Computed values

DFT-PBE predicts that HfSiO4 (I-4m2) has an average volume per atom of 11.5 Å^3/atom. Experimentally, HfSiO4 (I41/amd) has a volume of 10.73 Å³/atom (diffraction).
DFT-PBEsol predicts that LaBiTi₂O₆ (P4/mmm) (at 4 GPa) has an average volume per atom of 11.9 Å^3/atom.
PET-OMat-S (machine-learned potential) predicts that HfVO4 (Pc) (-1% biaxial strain in the (001) plane) has an average volume per atom of 10.8 Å^3/atom.
PBE+rVV10L gives HfNbO₄ (P4̄m2) an average volume per atom of 11.0 Å^3/atom.
PET-OMAD-S (machine-learned potential) predicts that AuBiIn (F4̄3m) has an average volume per atom of 25.9 Å^3/atom.
DFT-r2SCAN predicts that Sn3Ge3N8 (R-3m) has an average volume per atom of 11.5 Å^3/atom.
r2SCAN+D3(BJ)-ATM gives NaMoSO (R3m) (-1% biaxial strain in the (0001) plane) an average volume per atom of 13.3 Å^3/atom.
rSCAN predicts that yttrium orthoaluminate (YAlO₃) (R3m) has an average volume per atom of 12.2 Å^3/atom. In experiments on YAlO3 (P63/mmc), the volume is 12.34 Å³/atom (diffraction).
DFT-r2SCAN gives TaNb4N5 (C2/m) an average volume per atom of 10.8 Å^3/atom.
r2SCAN+rVV10 gives Ba₂SrTi₃O₉ (P3̄m1) an average volume per atom of 12.4 Å^3/atom.
DFT-PBEsol predicts that Ti₃Mo₅ (C2/m) has an average volume per atom of 15.3 Å^3/atom.
GFN1-xTB (tight binding) predicts that Si2GeSn (P-4m2) (-0.5% biaxial strain in the (110) plane) has an average volume per atom of 24.8 Å^3/atom.
r2SCAN+rVV10 gives PbMgSSe (Pm) an average volume per atom of 24.6 Å^3/atom.
DFT-PBEsol gives C54-titanium disilicide (at 12 GPa) an average volume per atom of 12.9 Å^3/atom. In the lab, TiSi2 (Fddd) at ambient pressure shows a volume of 14.14 Å³/atom (diffraction).
PET-OMat-S (machine-learned potential) predicts that MnFeNi₆ (P4/mmm) (+2.4% (110) biaxial strain) has an average volume per atom of 11.5 Å^3/atom.
optB88-vdW gives WMoSe₆ (P4/mmm) an average volume per atom of 30.5 Å^3/atom.
optB88-vdW gives TiNbN2 (I41/amd) an average volume per atom of 10.4 Å^3/atom.
PBE+D3(BJ) predicts that Ga₈Se₅S₃ (P3m1) (-4.5% (0001) biaxial strain) has an average volume per atom of 21.8 Å^3/atom.
GFN1-xTB (tight binding) predicts that InGa₆As₇ (R3m) (at 4 GPa) has an average volume per atom of 22.8 Å^3/atom.
PET-MAD-S 1.6 (machine-learned potential) predicts that Pb2Si6C5Ge3 (P3m1) has an average volume per atom of 16.1 Å^3/atom.
DFT-PBE predicts that ilmenite-type LiTaO3 (R-3) has an average volume per atom of 11.5 Å^3/atom. Experimentally, LiTaO3 (R3c) has a volume of 10.56 Å³/atom (diffraction).
DFT (LDA) predicts that copper aluminum oxide (CuAlO₂) (P4/mmm) has an average volume per atom of 10.0 Å^3/atom. In the lab, CuAlO2 (R-3m) shows a volume of 10.04 Å³/atom (diffraction).
DFT-PBE predicts that CsCl-type cesium auride (+1% uniaxial deformation along [110]) has an average volume per atom of 42.0 Å^3/atom. In the lab, unstrained CsAu (Pm-3m) shows a volume of 38.71 Å³/atom (diffraction).
DFT-PBE gives Ge7Si3 (R3m) an average volume per atom of 22.7 Å^3/atom.
PET-OMat-S+D3(BJ) (machine-learned potential) predicts that Ga₄Se₃S (P3m1) has an average volume per atom of 23.8 Å^3/atom.
DFT-PBEsol predicts that Cs₂AuBiBr₆ (P4/mmm) has an average volume per atom of 35.8 Å^3/atom.
DFT-PBE gives cubic lead titanate (Pm3̄m) an average volume per atom of 12.5 Å^3/atom. Measurements on PbTiO3 (P4mm) find a volume of 12.66 Å³/atom (90 K, diffraction).
Stillinger-Weber (force field) gives Zn₃S₂Se (I4̄m2) an average volume per atom of 20.9 Å^3/atom.
SevenNet-0 (machine-learned potential) gives Sr₂ZrNbO₆ (P4/mmm) an average volume per atom of 14.2 Å^3/atom.
PET-OMat-S (machine-learned potential) gives titanium dioxide (TiO₂) (P6₂22) an average volume per atom of 20.2 Å^3/atom. As measured, TiO2 (P42/mnm) has a volume of 10.39 Å³/atom (300 K, diffraction).
optB88-vdW gives NbSi3C4 (P3m1) an average volume per atom of 11.5 Å^3/atom.
PET-OMAD-S (machine-learned potential) predicts that AlCu (Pm-3m) has an average volume per atom of 12.9 Å^3/atom. Experimentally, AlCu (C2/m) has a volume of 14.03 Å³/atom (diffraction).